DFT results

tetragonal RuFe₂ZnC [P4/mmm, #123], ε_[001] = +1.2%, uniaxial by DFT (PBEsol) -> lattice constant a 3.756 Å, lattice constant c 4.014 Å, density 8.509 g/cm³, mean distance to the nearest neighbour 2.059 Å, shortest distance from C to its first shell of neighbours 1.878 Å, longest distance from C to its first shell of neighbours 2.007 Å
monoclinic K₆Fe₂O₅ [Cm, #8] by r2SCAN meta-GGA -> lattice constant a 6.908 Å, lattice constant b 11.31 Å, lattice constant c 6.622 Å, density 2.744 g/cm³, mean distance to the nearest neighbour 2.222 Å, β of the conventional cell 94.39 °
MnSe [R-3m] by DFT (PBEsol) -> lattice constant a 3.751 Å, lattice constant c 9.151 Å, density 5.982 g/cm³, mean distance to the nearest neighbour 2.649 Å; vs measured: MnSe (Fm-3m): density = 5.45 g/cm³
tetragonal MoPd₄ [I4/m, #87] by r2SCAN meta-GGA -> lattice constant a 6.215 Å, lattice constant c 3.849 Å, density 11.65 g/cm³, mean distance to the nearest neighbour 2.721 Å, shortest distance from Pd to its first shell of neighbours 2.719 Å, longest distance from Pd to its first shell of neighbours 2.852 Å
rhombohedral Ti₇In₄ [R3̄m, #166], ε_[0001] = -0.5%, uniaxial by DFT (PBEsol) -> lattice constant a 5.650 Å, lattice constant c 22.14 Å, density 6.466 g/cm³, mean distance to the nearest neighbour 2.775 Å, shortest distance from Ti to its first shell of neighbours 2.659 Å, longest distance from Ti to its first shell of neighbours 3.018 Å
Mg3Ag2P2S [P4/mmm], at 12 GPa by r2SCAN meta-GGA -> lattice constant a 3.730 Å, lattice constant c 9.191 Å, density 4.968 g/cm³, mean distance to the nearest neighbour 2.532 Å, shortest distance from Ag to its first shell of neighbours 2.638 Å, longest distance from Ag to its first shell of neighbours 2.908 Å
tetragonal Rh₈Au [I4/mmm, #139], (001)-plane biaxial strain: -1% by r2SCAN meta-GGA -> lattice constant a 8.078 Å, lattice constant c 3.872 Å, density 13.41 g/cm³, mean distance to the nearest neighbour 2.637 Å, shortest distance from Au to its first shell of neighbours 2.730 Å, longest distance from Au to its first shell of neighbours 2.758 Å
carbon dioxide-III, at p = 4 GPa by HSE06+D3 -> lattice constant a 5.047 Å, lattice constant b 4.548 Å, lattice constant c 6.192 Å, density 2.057 g/cm³, mean distance to the nearest neighbour 1.160 Å, shortest distance from O to its first shell of neighbours 1.160 Å; vs measured: CO2 (solid, Pa-3) at ambient pressure: density = 1.56 g/cm³ (solid)
Mg4Pd6SnPb [C2/m] by r2SCAN meta-GGA -> lattice constant a 13.64 Å, lattice constant b 4.548 Å, lattice constant c 7.922 Å, density 8.781 g/cm³, mean distance to the nearest neighbour 2.731 Å, β of the conventional cell 125.2 °
monoclinic CaPb₃Ge₂O₈ [C2, #5], ε_[010] = -1%, uniaxial by HSE06 hybrid DFT -> lattice constant a 6.980 Å, lattice constant b 9.745 Å, lattice constant c 6.977 Å, density 7.205 g/cm³, mean distance to the nearest neighbour 1.931 Å, shortest distance from Ca to its first shell of neighbours 2.371 Å
rhombohedral tin disulfide [R3̄m, #166], (101̄0)-plane biaxial strain: +1% by r2SCAN+D3(BJ) -> lattice constant a 3.659 Å, lattice constant c 54.03 Å, density 4.334 g/cm³, mean distance to the nearest neighbour 2.562 Å, shortest distance from Sn to its first shell of neighbours 2.562 Å, longest distance from Sn to its first shell of neighbours 2.579 Å; vs measured: unstrained SnS2 (hexagonal, P-3m1): density = 4.5 g/cm³; unstrained SnS2 (rhombohedral R-3m): a = 3.64, c = 53 Å
monoclinic TiPtSe₃Te [Cm, #8], at p = 1.5 GPa by r2SCAN+rVV10 -> lattice constant a 13.65 Å, lattice constant b 3.630 Å, lattice constant c 6.129 Å, density 7.429 g/cm³, mean distance to the nearest neighbour 2.504 Å, mean distance from the Ti site to its 8 nearest neighbours 2.745 Å
trigonal NaFeAlH₆ [P312, #149], (0001)-plane biaxial strain: +1.5% by HSE06 hybrid DFT -> lattice constant a 4.349 Å, lattice constant c 5.031 Å, density 2.254 g/cm³, mean distance to the nearest neighbour 1.693 Å, shortest distance from Fe to its first shell of neighbours 1.604 Å, longest distance from Fe to its first shell of neighbours 1.604 Å
orthorhombic ScPt₂Ge [Cmcm, #63] by r2SCAN meta-GGA -> lattice constant a 3.639 Å, lattice constant b 10.30 Å, lattice constant c 7.105 Å, density 12.67 g/cm³, mean distance to the nearest neighbour 2.599 Å
monoclinic Mn₃FePd₄ [P2/m, #10], (001)-plane biaxial strain: -1% by DFT (PBEsol) -> lattice constant a 4.454 Å, lattice constant b 2.816 Å, lattice constant c 9.043 Å, density 9.669 g/cm³, mean distance to the nearest neighbour 2.628 Å, shortest distance from Pd to its first shell of neighbours 2.622 Å
monoclinic Sc₄SiGe₃ [Cm, #8], ordered variant in Cm by r2SCAN meta-GGA -> lattice constant a 8.026 Å, lattice constant b 7.484 Å, lattice constant c 5.406 Å, density 4.689 g/cm³, mean distance to the nearest neighbour 2.655 Å
monoclinic Sn₂SiGe₅C₂ [Cm, #8], (001)-plane biaxial strain: +1% by r2SCAN meta-GGA -> lattice constant a 12.64 Å, lattice constant b 3.812 Å, lattice constant c 9.460 Å, density 5.457 g/cm³, mean distance to the nearest neighbour 2.220 Å, shortest distance from Sn to its first shell of neighbours 2.261 Å
perovskite SrBiO₃, (010)-plane biaxial strain: +1.5% by r2SCAN meta-GGA -> lattice constant a 6.047 Å, lattice constant b 6.060 Å, lattice constant c 10.54 Å, density 7.232 g/cm³, mean distance to the nearest neighbour 2.235 Å, shortest distance from Bi to its first shell of neighbours 2.133 Å; vs measured: SrBiO3 (P21/c): a = 5.948 Å (diffraction refinement in P21/n, on the paper's own axes)
orthorhombic Ti₄Pd₃Pt [Fmm2, #42] by r2SCAN meta-GGA -> lattice constant a 5.554 Å, lattice constant b 9.174 Å, lattice constant c 9.720 Å, density 9.467 g/cm³, mean distance to the nearest neighbour 2.717 Å
cubic Sr₂TiOsO₆ [Fm3̄m, #225] by r2SCAN meta-GGA -> lattice constant a 7.843 Å, density 7.013 g/cm³, mean distance to the nearest neighbour 2.117 Å
tetragonal SrZnBiSb [I4/mmm, #139] by r2SCAN meta-GGA -> lattice constant a 4.501 Å, lattice constant c 22.97 Å, density 6.905 g/cm³, mean distance to the nearest neighbour 3.050 Å
tetragonal HfZrIr₂Co₂In₂ [P4̄m2, #115], (001)-plane biaxial strain: -0.8% by DFT (PBEsol) -> lattice constant a 4.446 Å, lattice constant c 6.419 Å, density 13.11 g/cm³, mean distance to the nearest neighbour 2.737 Å, shortest distance from In to its first shell of neighbours 2.732 Å, longest distance from In to its first shell of neighbours 2.752 Å
triclinic NiGeO₂ [P1, #1] by DFT (PBEsol) -> lattice constant a 4.274 Å, lattice constant b 4.817 Å, lattice constant c 5.234 Å, density 5.975 g/cm³, mean distance to the nearest neighbour 1.843 Å, shortest distance from O to its first shell of neighbours 1.803 Å
YSc2In2N5 [R3m] by r2SCAN meta-GGA -> lattice constant a 3.310 Å, lattice constant c 39.74 Å, density 6.320 g/cm³, mean distance to the nearest neighbour 2.305 Å
rhombohedral MgMnRu₂ [R3̄m, #166], (0001)-plane biaxial strain: +1.5% by DFT (PBEsol) -> lattice constant a 4.293 Å, lattice constant c 10.23 Å, density 8.584 g/cm³, mean distance to the nearest neighbour 2.549 Å, shortest distance from Mg to its first shell of neighbours 2.574 Å, longest distance from Mg to its first shell of neighbours 2.616 Å
tetragonal LaVS₄ [I4₁/a, #88] by r2SCAN meta-GGA -> lattice constant a 6.240 Å, lattice constant c 14.66 Å, density 3.703 g/cm³, mean distance to the nearest neighbour 2.291 Å
tetragonal TaMoCo₄Al₂ [P4/mmm, #123], (001)-plane biaxial strain: -0.75% by DFT (PBEsol) -> lattice constant a 4.099 Å, lattice constant c 5.936 Å, density 9.435 g/cm³, mean distance to the nearest neighbour 2.525 Å, shortest distance from Mo to its first shell of neighbours 2.519 Å, longest distance from Mo to its first shell of neighbours 2.519 Å
rhombohedral Hg₇Se₆Te [R3m, #160], at p = 0.5 GPa by r2SCAN meta-GGA -> lattice constant a 4.404 Å, lattice constant c 75.52 Å, density 7.877 g/cm³, mean distance to the nearest neighbour 2.680 Å, shortest distance from Se to its first shell of neighbours 2.646 Å, longest distance from Se to its first shell of neighbours 2.689 Å
hexagonal UCuSn [P6₃/mmc, #194], (0001)-plane biaxial strain: +1% by DFT (PBEsol) -> lattice constant a 4.892 Å, lattice constant c 5.582 Å, density 12.06 g/cm³, mean distance to the nearest neighbour 2.791 Å, shortest distance from Cu to its first shell of neighbours 2.791 Å, longest distance from Cu to its first shell of neighbours 3.150 Å
orthorhombic Sc₃SiS₂ [Immm, #71] by r2SCAN meta-GGA -> lattice constant a 3.739 Å, lattice constant b 5.301 Å, lattice constant c 11.32 Å, density 3.361 g/cm³, mean distance to the nearest neighbour 2.646 Å, shortest distance from S to its first shell of neighbours 2.650 Å
triclinic C₁₂H₁₂Br₂Cl₂AuN₂ [P1̄, #2], ε_[100] = +1.2%, uniaxial by r2SCAN+D3(BJ) -> lattice constant a 6.383 Å, lattice constant b 7.239 Å, lattice constant c 9.579 Å, density 2.653 g/cm³, mean distance to the nearest neighbour 1.312 Å, shortest distance from Cl to its first shell of neighbours 1.720 Å
Pt5InGe [P4/mmm], +0.75% biaxial strain in the (001) plane by r2SCAN meta-GGA -> lattice constant a 4.021 Å, lattice constant c 7.120 Å, density 16.77 g/cm³, mean distance to the nearest neighbour 2.613 Å, shortest distance from In to its first shell of neighbours 2.843 Å, longest distance from In to its first shell of neighbours 2.864 Å